When GaCd2CuTe4 (No. 121) is calculated with HSE06+D3, the formation energy is -0.4 eV per atom.

When orthorhombic RuMoP (non-spin-polarized) is calculated with r²SCAN+rVV10, the formation energy is -0.6 eV per atom.

We ran HSE06+D3 on Sn2ZnCdAs4 (No. 82) and found that its formation energy is -0.2 eV per atom.

We ran DFT (r2SCAN) on Sc11Pt4Al9 (Cmmm) and found that its formation energy is -0.8 eV per atom.

When rhombohedral Sn2K2O3 (No. 166) is calculated with rev-vdW-DF2, the formation energy is -1.6 eV per atom.

When Zn5AuCa2 (No. 63) is calculated with DFT (r2SCAN), the formation energy is -0.4 eV per atom.

When SrCsAsTe3 (No. 14) is calculated with r²SCAN+rVV10, the formation energy is -1.0 eV per atom.

When AlCdCuS3 (No. 20) is calculated with r²SCAN+rVV10, the formation energy is -0.9 eV per atom.

We ran r²SCAN+rVV10 on RhYO3 (No. 62) and found that its formation energy is -2.5 eV per atom.

We ran DFT (r2SCAN) on FeB-type titanium monosilicide (No. 62) and found that its formation energy is -0.8 eV per atom. As measured, TiSi (Pnma) has a formation enthalpy of -145 kJ/mol, or -0.752 eV/atom (direct reaction calorimetry).

We ran DFT (r2SCAN) on MoSc3N4 (No. 2) (non-spin-polarized) and found that its formation energy is -1.8 eV per atom.

We ran DFT (r2SCAN) on Er3GeN2 (No. 194) and found that its formation energy is -1.6 eV per atom.

When PtY2Se (No. 63) is calculated with optB86b-vdW, the formation energy is -1.6 eV per atom.

We ran r²SCAN+rVV10 on GaPd2Ba (No. 62) and found that its formation energy is -0.7 eV per atom.

When Ni2YP2 (No. 139) is calculated with DFT (r2SCAN), the formation energy is -1.1 eV per atom.

When Cd3CaO4 (No. 65) is calculated with r²SCAN+rVV10, the formation energy is -1.8 eV per atom.

When Pd5Ba (No. 191) is calculated with DFT (r2SCAN), the formation energy is -0.4 eV per atom.

When LuTiSi (P4/nmm) is calculated with DFT (r2SCAN), the formation energy is -0.7 eV per atom.

When Ce2Cu2As3O (P4/nmm) is calculated with DFT (r2SCAN), the formation energy is -1.5 eV per atom.

When CaCu4As3 (P4/mmm) is calculated with DFT (r2SCAN), the formation energy is -0.4 eV per atom.

When orthorhombic sodium metatantalate (No. 62) is calculated with hybrid DFT (HSE06), the formation energy is -2.7 eV per atom. When NaTaO3 (Pnma) is measured, the formation enthalpy is -1378 kJ/mol (orthorhombic perovskite, powder, 298 K, oxide melt solution calorimetry with thermochemical cycle).

When CuMoGe24Si32P6 (No. 1) is calculated with DFT (r2SCAN), the formation energy is 0.0 eV per atom.

When FeScSi (No. 62) is calculated with DFT (r2SCAN), the formation energy is -0.6 eV per atom.

We ran r²SCAN+D4 on Cd2Si2As3P (No. 5) and found that its formation energy is -0.2 eV per atom.

When Cu2EuO4 (No. 88) is calculated with DFT (r2SCAN), the formation energy is -1.6 eV per atom.

We ran hybrid DFT (HSE06) on HgAg12S6 (No. 148) and found that its formation energy is -0.1 eV per atom.

When tristrontium tungstate (No. 148) is calculated with DFT (r2SCAN), the formation energy is -3.0 eV per atom.

We ran DFT (r2SCAN) on OsZn15O16 (No. 1) and found that its formation energy is -1.4 eV per atom.

We ran r²SCAN+rVV10 on Ca3ZrO5 (I4/mcm) and found that its formation energy is -3.1 eV per atom.

We ran r²SCAN+rVV10 on KAg3Te2 (P-1) (no spin) and found that its formation energy is -0.4 eV per atom.

We ran DFT (r2SCAN) on Nb5Ta4 (No. 139) and found that its formation energy is 0.0 eV per atom.

When rutile cobaltous fluoride is calculated with DFT (r2SCAN), the formation energy is -2.2 eV per atom. Measurements on CoF2 (P42/mnm) find a formation enthalpy of -157 kcal/mol, or -2.27 eV/atom (298 K).